Calculated properties

According to GW (G0W0 from HSE06), NiAs-type magnesium telluride [#194] has a calculated minimum direct band gap of 3.281 eV. Experiment gives MgTe (F-43m) a band gap of 3.6 eV.
At the DFT-PBEsol level, Ba2LuO3Cl [#129] shows a calculated minimum direct band gap of 3.135 eV.
At the DSH level, barium aluminum tin hydride (BaAlSnH) [#156] (at the lattice parameters of SrAlSnH) shows a calculated minimum direct band gap of 1.612 eV.
At the r2SCAN+D3(BJ) level, Sr2AuSb [Fm-3m] shows a calculated minimum direct band gap of 1.033 eV.